Calculated properties

Crystal, Symmetry, System, Theory, Remark, Result, measured
NbTiS₄, "Cmmm, no. 65", "P_S defect (next to 2 Nb and 1 Ti), 1 out of 16", PBEsol, -, electronic density of states near the Fermi level (within about 0.4 eV) 0.413 states/eV per atom, -
tetragonal FeTe, -, "two-dimensional crystal, 2 ML", PBE, -, work function 4.22 eV, "FeTe (P4/nmm): work function = 4.43 eV (film, 10 layers, (001) face, UPS)"
Pd₂EuSi₂, "I4/mmm, no. 139", -, PBEsol, doubtful, electronic density of states near the Fermi level (within about 0.2 eV) 1.159 states/eV per atom; spin polarisation near the Fermi level 47.93 %, -
ZrHfSr₂O₆, "I4/m, no. 87", -, PBE, -, me* 0.67 m_e, -